Benchmark for C12H14Cl4N2O2U (P-1)

Volume: calculated: r2SCAN+rVV10 11.9 Å³/atom | lab: 12.52 Å³/atom (298 K, diffraction)